Within vdW-DF3-opt2, orthorhombic Zr2TiNb6 (space group Fmmm) (at 9 GPa) is found to have a V/N of 18 Å³ per atom. Within DFT-PBEsol, tetragonal Sr2ZnSe2F2 (space group P-4m2) (remark: doubtful: two programs disagree under PBEsol) is found to have a birefringence Δn (ne − no) of -0.259. HgCd3Se2Te2 (space group Cmm2) was studied in revPBE0, where its calculated lowest direct band-gap energy E_dir equals 1.635 eV. cubic SrCaAl4O8 (space group F-43m) was studied in MACE-MPA-0 (machine-learned potential), where its longitudinal sound velocity vl (polycrystalline) equals 7.696 km/s, its transverse sound velocity vt of the polycrystalline aggregate equals 3.558 km/s and its Debye temperature derived from elastic moduli equals 528.0 K. Within r2SCAN+SOC, In2Al2NP3 (space group Pmm2) (-1.5% uniaxial strain along [010]) is found to have a V/N of 20 Å³ per atom. Within DFT-PBEsol, orthorhombic Ag2GeS2Te (space group Cmc21) (+1.5% shear strain between [010] and [001]) is found to have a lowest zone-center optical phonon frequency (negative if imaginary) of 22.82 cm⁻¹. Within r2SCAN0, Na2AsPS4 (space group P1) is found to have a calculated VBM–CBM gap of 3.2 eV. tetragonal MgCd2HgS4 (space group I-42m) was studied in DFT-r2SCAN, where its mass density equals 4.836 g/cm3, its average nearest-neighbor distance equals 2.488 angstrom, its cell parameter a equals 5.826 angstrom, its c equals 11.69 angstrom and its mean S-site bond distance (CN = 4) equals 2.527 angstrom. Within HSE06+D3(BJ), orthorhombic InSbS3 (space group Cmc21) is found to have a calculated lowest direct band-gap energy E_dir of 1.757 eV and a reciprocal of the direction-averaged inverse hole effective mass of 0.490 m_e. Within vdW-DF-cx, tetragonal CaCuAl6 (space group P4/mmm) is found to have a calculated VBM–CBM gap of 0.0 eV. triclinic vanadium pentoxide (space group P-1) was studied in HSE06+D3(BJ), where its V/N equals 13 Å³ per atom. Experimentally, V2O5 (Pmmn) has a volume of 12.65 Å³/atom (diffraction). Within DFT-PBEsol, cubic Ba2ZrPdO6 (space group Fm-3m) is found to have a G_VRH of 96.14 GPa, a Young's modulus (Voigt–Reuss–Hill average) of 242.1 GPa, a single-crystal elastic constant C11 of 330.1 GPa, a single-crystal elastic constant C12 of 85.96 GPa and a single-crystal elastic constant C44 of 81.89 GPa.